Ti3Re (space group Immm) by r2SCAN -> D_calc 8.45 g/cc, E_hull (compound itself excluded from the hull) -20 meV atom⁻¹, cohesive energy per atom 5.67 eV/atom, electronic DOS g(EF) 0.95 per eV per atom
KNbO3 (potassium niobate) (space group No. 221), (210)-oriented surface by r2SCAN -> γ_surf 1.0 J/m^2
Cu2ZnSiSe2S2 (space group No. 5) by AMSET without the carriers' screening of phonons (r²SCAN's bands fitted to HSE06's, with spin-orbit coupling) -> hole mobility at 600 K (AMSET) 13 cm²/Vs, maximum p-type power factor at 600 K from AMSET 20.1 μW/(cm K²), p-type Seebeck coefficient S (10¹⁹ cm⁻³, 600 K, AMSET) 479 μV/K, maximum p-type thermoelectric figure of merit at 600 K (assumed κL) 0.67, AMSET hole mobility along the second-best axis at 600 K 13 cm²/Vs, hole POP scattering rate at 600 K (undoped crystal) 122.5 per ps
ErNiSn(101) (space group No. 62), no spin by r2SCAN -> workfunction 3.3 eV
CuNbO3 (space group No. 12) by r²SCAN+U+rVV10 -> average volume per atom 13 Å³/atom [experimental value: volume = 13.54 Å³/atom (diffraction)]
Cs3Mn3V4O16 (space group P-1) by Boltzmann equation in r²SCAN+U -> κC/(κP + κC) at T = 300 K (r2SCAN+U phonon BTE) 34.18 %, average frequency-normalised phonon broadening at 300 K from r2SCAN+U Boltzmann transport calculations 3.59 %
Nb2Se (space group P4/nmm) by r²SCAN+rVV10 -> heat of formation -0.6 eV/atom
Sc2BiP (space group No. 166) by r2SCAN -> bulk modulus B0 81 GPa
Al4SnSb2Se(102) (space group No. 121) by r²SCAN+rVV10 -> γ_surf 0.8 J/m^2
CdInSbS (space group No. 160) by r²SCAN+rVV10 (remark: without scattering by electrons) -> phononic thermal conductivity κph parallel to the crystallographic a axis at 300 K from the BTE at the r2SCAN level 7.14 W/m·K, κL along b at 300 K (r2SCAN, phonon BTE) 7.14 W/m·K, lattice thermal conductivity along the c axis at 300 K (BTE, r2SCAN) 6.39 W/m·K, isotopically pure average lattice thermal conductivity at 300 K (r2SCAN, BTE) 6.95 W/m·K, LTC in the direction of easiest heat flow at 300 K from the phonon Boltzmann equation at the r2SCAN level 7.14 W/m·K
AgHgO2 (space group No. 14) by r²SCAN+rVV10 -> heat of formation -0.3 eV/atom
NaBiTe2 (space group No. 166) by Boltzmann equation in the hybrid HSE06 -> relative coherence contribution to the lattice thermal conductivity at 300 K (BTE, HSE06) 18.60 %, ratio of κL along the most conductive direction to that along the least conductive at 300 K (Boltzmann transport, HSE06) 1.85, smallest principal value of the HSE06 BTE lattice thermal conductivity tensor at 300 K 0.57 W/m·K, avg. phonon linewidth/frequency (300 K, BTE, HSE06) 7.20 %, Tr(κph)/3 at 300 K at the HSE06 level 0.886 W/m·K [experimental value: NaBiTe2 (alloy, Fm-3m): thermal conductivity = 0.64 W/(m K) (300 K)]
La3YO6 (space group Ia-3) by HSE06 with independent particles -> Abbe number from the HSE06 band structure 40.4, electronic dielectric constant ε∞ (HSE06, IPA) 3.59, α_HSE06(193 nm) 22.56 per μm
GdCrO3 (gadolinium chromite) (space group No. 62), (001)-oriented surface by r2SCAN -> γ_surf 1.8 J/m^2
ordered GeTe0.5S0.5 (space group No. 166) by HSE06 -> computed electronic band gap 0.5 eV
Y2Ge5 (space group Pmmn) by r²SCAN, from the Fermi surface -> average Drude plasma frequency 4.89 eV
CsCl-type ruthenium aluminide, gap: HSE06 by r²SCAN, with independent particles -> thickness giving an optical density (OD) of 3 at a wavelength of 193 nm 130 nm, n_film(193 nm) 2.26, 193 nm k value of the film 0.80
ordered HgSe0.75S0.25 (space group No. 31) by Meep, on r²SCAN+rVV10 -> wire grid polarizer contrast ratio at 248 nm 17.3 dB, wire-grid polarizer transmittance at 248 nm 45 %
CuCr2Se4(311) (space group No. 227) by r2SCAN -> γ_surf 0.7 J/m^2
TbMnSi (space group No. 62) by r2SCAN -> average volume per atom 19 Å³/atom [experimental value: volume = 18.98 Å³/atom (diffraction)]
BiZn2VO6 (space group No. 2) by DD-r²SCANH with spin-orbit coupling -> computed electronic band gap 4.7 eV [experimental value: band gap = 2.4 eV (powder, diffuse reflectance)]
NiGeSb (space group No. 61) by r²SCAN+rVV10 -> modulus of rigidity 69 GPa, E 172 GPa
CsPbPS4(210) (space group No. 62) by r²SCAN+rVV10 -> γ_surf 0.3 J/m^2
Pd2NbAl (space group No. 225) by G₀W₀@r²SCAN -> τe at 2 eV (G₀W₀) 2.3 fs, λ_IMFP of electrons at an energy of 2 eV (G0W0) 1.5 nm, λ_IMFP of electrons at an energy of 5 eV (G0W0) 1.2 nm, G0W0 quasiparticle lifetime of holes 2 eV below the Fermi level 4.1 fs, hole IMFP at 2 eV (G0W0) 2.2 nm
Mg2CdO3 (space group P-3m1) by r²SCAN with the gap of HSE06, with independent particles -> largest principal value of the long-wavelength refractive index n∞ 1.93, single-oscillator energy E0 8.6 eV
CrSnAsO6 (space group No. 102) by HSE06 -> HSE06 BTE mean free path Λ50 at 50% thermal conductivity accumulation at 300 K 129.1 nm, Γ_4ph/Γ_total of heat-carrying modes (300 K, BTE, HSE06) 2.2 %
BaSr2Sn3O9(101) (space group No. 5) by r²SCAN+rVV10 -> γ_surf 1.5 J/m^2
CuSc5S8 (space group No. 216) by Boltzmann equation in r²SCAN -> Wigner coherence term as a fraction of the total lattice thermal conductivity at 300 K (r2SCAN, Boltzmann transport) 6.23 %, κL,max/κL,min at 300 K (r2SCAN, BTE) 1.00, worst-direction phonon thermal conductivity kph at 300 K (Boltzmann transport, r2SCAN) 4.22 W/m·K, mean relative phonon linewidth at 300 K (BTE, r2SCAN) 2.07 %, directionally averaged lattice contribution to the thermal conductivity at 300 K (DFT, r2SCAN) 4.22 W/m·K
NbN (space group P-62m) by r2SCAN -> net magnetic moment μ 0.0 μB per atom
RbHfF5 (space group No. 14) by r²SCAN+rVV10 -> bulk modulus B0 59 GPa
Al2Si2O7 (space group C2/m) by HSE06 -> computed direct gap Eg^dir 7.35 eV, D_calc 3.45 g/cc, E_hull (compound itself excluded from the hull) 94 meV atom⁻¹ [experimental value: Al2Si2O7 (metakaolinite): density = 2.6 g/cm³ (298 K)]
Na2HgSnS4 (space group I-4) by HSE06 -> net magnetic moment μ 0.0 μB per atom